First-principles data

| formula | symmetry | case | lab value | functional | remark | result |
|---|---|---|---|---|---|---|
| CdZnSSe | P63mc | - | - | HSE | - | unit cell dimension a 4.093 Å; c-axis lattice parameter 13.39 Å; crystal density 4.937 g/cm³; nearest-neighbor distance averaged over all atoms 2.426 Å; minimum first-shell distance around Cd 2.531 Å; distance from cadmium to the furthest atom in its first coordination sphere 2.654 Å |
| Ti6O | P-31m | -1% [0001] uniaxial strain | - | r²SCAN | - | average Poisson strain 0.227 % |
| Ba2HfO4 | I4/mmm | at p = 15 GPa | - | r²SCAN | doubtful: two programs disagree under PBEsol | compression modulus 191 GPa |
| Al4Co5 | I4/mmm | - | - | GGA-PBEsol | without LO-TO splitting | maximum zone-center phonon frequency (no LO-TO splitting) 458 1/cm |
| Ti2NbCo8Al | Fmmm | - | - | GGA-PBEsol | - | electronic DOS in a window of about ±0.4 eV centered on the Fermi energy 1.051 states/eV per atom |
| TiCoAl2 | P4/mmm | - | - | r²SCAN | - | calculated band gap 0.00 eV |
| La4PdO7 | C2/m | -3% [100] uniaxial strain | unstrained La4PdO7 (C2/m): volume = 15.51 Å³/atom (diffraction) | MACE-MPA-0+D3(BJ) (machine-learned potential) | - | average volume per atom 15.4 A^3/atom |
| C2H4O2SSe | Pc | - | volume = 11.87 Å³/atom (173 K, diffraction) | rVV10 | - | average volume per atom 11.6 A^3/atom |
| Te2Se | P63mc | +3% [0001] uniaxial strain | - | HSE06+D3 | - | average Poisson strain -0.255 % |
| C4H6N4O4 | R-3 | - | volume = 9.41 Å³/atom (293 K, diffraction) | rVV10 | - | average volume per atom 9.1 A^3/atom |
| MgSc2CSn | P4/mmm | - | - | WC | - | average volume per atom 17.7 A^3/atom |
| Mn2Rh3Ge | P-3m1 | - | - | SevenNet-0 (machine-learned potential) | - | polycrystalline shear modulus in the Voigt-Reuss-Hill approximation 42.65 GPa; aggregate Young's modulus Y (VRH) 118.2 GPa; elastic stiffness constant C11 267.1 GPa; elastic stiffness constant C12 156.7 GPa; elastic stiffness constant C13 113.1 GPa; elastic stiffness constant C33 262.7 GPa |
| Ca3LaRh4Sn8 | Cm | - | - | HSE | - | average volume per atom 22.3 A^3/atom |
| L12 Pt3In | - | -1.6% [110] uniaxial strain | unstrained Pt3In (Pm-3m): volume = 15.86 Å³/atom (diffraction) | LDA | - | average volume per atom 15.6 A^3/atom |
| Ti4TaCrB4 | P3m1 | - | - | GAM | doubtful: it includes the strain energy of another functional's geometry | enthalpy of formation 0.18 eV atom⁻¹ |
| Ti4Co3IrAs4 | P-43m | - | - | r²SCAN | - | strong-absorption edge at α = 10 × 10⁴ cm⁻¹ 2.076 eV; power reflection coefficient at 589 nm 52.97 %; refractive index n (λ = 589 nm) 6.295; refractive index n (λ = 193 nm) 1.948; optical constant k at λ = 193 nm 2.400 |